Task: estimate the DFT-PBE result for Sc₂InN₃ (#71) (under biaxial strain of +1.2% in the (001) plane).
Answer: calculated lowest direct band-gap energy E_dir 1.730 eV

Task: estimate the GLLB-SC result for ordered Sn₀.₀₆₂₅Ge₀.₀₆₂₅Si₀.₈₇₅ (#111) (under biaxial strain of +1.6% in the (001) plane).
Answer: calculated lowest direct band-gap energy E_dir 0.523 eV

Q: What does GLLB-SC give for Sn2Si3Ge5 (C2) (-3% uniaxial strain along [100], other dimensions held)?
A: The calculated lowest direct band-gap energy E_dir is 1.102 eV.

Q: What does LAK give for InAlAsP (#25) (under biaxial strain of -3% in the (001) plane)?
A: The calculated lowest direct band-gap energy E_dir is 2.108 eV.

Q: What does B3LYP give for ZnHgSeTe (#156)?
A: The calculated lowest direct band-gap energy E_dir is 0.824 eV.

Q: What does DFT-r2SCAN give for ordered Ga₀.₈Al₀.₂P (#160) (strained +4.5% in shear between [112̄0] and [11̄00])?
A: The calculated lowest direct band-gap energy E_dir is 1.982 eV.

Q: What does DFT-PBE give for InGa₂AlO₆ (#8) (under an applied pressure of 3 GPa)?
A: The calculated lowest direct band-gap energy E_dir is 1.911 eV.

Measurements on GaTe0.5Se0.5 (alloy, monoclinic, C2/m) find a band gap of 1.8 eV (nanostructure, photoluminescence).
Task: estimate the DFT-HSE06 result for ordered GaTe₀.₅Se₀.₅ (#187) (under an applied pressure of 1 GPa).
Answer: calculated lowest direct band-gap energy E_dir 0.924 eV